Calculated properties

compound, symmetry, case, method, remark, result, observed
ZrAu2, I4/mmm, -, DFT (PBE), -, lattice constant a 3.596 Å; lattice constant c 8.849 Å, a = 3.53 Å (MoSi2 type)
CaCuP2O7, #14, -, DFT (PBEsol), -, lattice constant a 5.232 Å; lattice constant b 8.021 Å; lattice constant c 13.218 Å; cell angle β 111.48 degrees, -
LiBa4Ga5Se12, #114, geometry: r2SCAN-rVV10, "r²SCAN+rVV10 with independent particles and HSE06's gap, where absorption reaches 1 per μm", -, computed optical gap 3.00 eV, -
Cs2Hg3I8, Cm, -, RPBE, it relaxed far from the starting structure, volume 63 Å³/atom, "volume 45.23 Å³/atom (294 K, diffraction)"
MnWO4, P2/c, on the r2SCAN+U structure, PBE0, -, computed least direct gap 4.22 eV, -
AuCu3-type YbIn3, -, -, optB88-vdW, -, volume 25 Å³/atom, volume 24.60 Å³/atom (diffraction)
B2 RhGa, #221, -, r2SCAN meta-GGA, -, formation energy -0.7 eV/atom, "formation enthalpy -146.4 kJ/mol (powder, high-temperature direct synthesis calorimetry)"
L21 Ni2TiIn, -, -, optB88-vdW, -, volume 14 Å³/atom, -
rock salt NaF, -, -, r²SCAN0, -, volume 12 Å³/atom, "volume 12.44 Å³/atom (303 K, diffraction)"
zero-dimensional perovskite Cs4PbBr6, #167, -, HSE06 hybrid DFT, -, formation energy -1.7 eV/atom, -
Ti2AlC MAX phase, -, -, B3LYP, -, bulk modulus 140 GPa, bulk modulus 144 GPa (MAX phase)
Tl3AsSe3, #160, -, vdW-DF2, -, formation energy -0.4 eV/atom, -
Ba2GdInSe5, Cmc21, -, PBE+D3, -, lattice constant a 4.276 Å; lattice constant b 18.707 Å; lattice constant c 13.221 Å, "a = 4.269, b = 18.79, c = 13.269 Å (153 K, diffraction, on the paper's own axes)"
delafossite AgInO2, R-3m, -, r²SCAN+D3, -, volume 15 Å³/atom, volume 14.63 Å³/atom (diffraction)
Ni, #225, -, BLYP, -, magnetic moment 0.6 μB/atom, saturation moment per atom 0.605 μB
Be3Al2Si6O18, #192, -, r²SCAN+D3, -, isotropic shear modulus 79.0 GPa; isotropic Young's modulus 208 GPa; isotropic Poisson's ratio 0.315; elastic constant C11 315 GPa; elastic constant C12 134 GPa; elastic constant C13 126 GPa, "shear modulus 79.2 GPa (beryl, 298 K, isotropic average), Poisson's ratio 0.309 (beryl, single crystal, 298 K, sample of density 2.698 g/cm3, Hill average from single-crystal elastic constants, ultrasonic pulse), C11 310 GPa (beryl), C12 128.9 GPa (hexagonal, single crystal, 298 K), C13 118.5 GPa (hexagonal, single crystal, 298 K)"
CeCo3B2, P6/mmm, -, BLYP, -, longitudinal speed of sound 6.22 km/s; transverse speed of sound 3.43 km/s; Debye temperature 502 K, "Debye temperature 278 K (calorimetric, specific heat)"
L21 Co2TiSn, -, -, AM05, -, magnetic moment 0.5 μB/atom, saturation moment per atom 0.482 μB (L2_1)
NaIn(TeO3)2, #61, -, revPBE+D3, -, formation energy -1.3 eV/atom, -
skutterudite IrAs3, -, -, r²SCAN+D3, -, formation energy -0.5 eV/atom, -
1T-GeI2, -, -, PBE0, -, formation energy -0.3 eV/atom, "formation enthalpy -77.83 kJ/mol, or -0.2689 eV/atom (powder, 298 K, solution calorimetry)"
TlSe-type TlInSe2, -, -, B3LYP, -, volume 32 Å³/atom, volume 27.90 Å³/atom (diffraction)
CeB4, P4/mbm, -, revTPSS, -, formation energy -0.7 eV/atom, -
Th3P4-type La3Se4, -, -, MS2, -, magnetic moment 0.0 μB/atom, -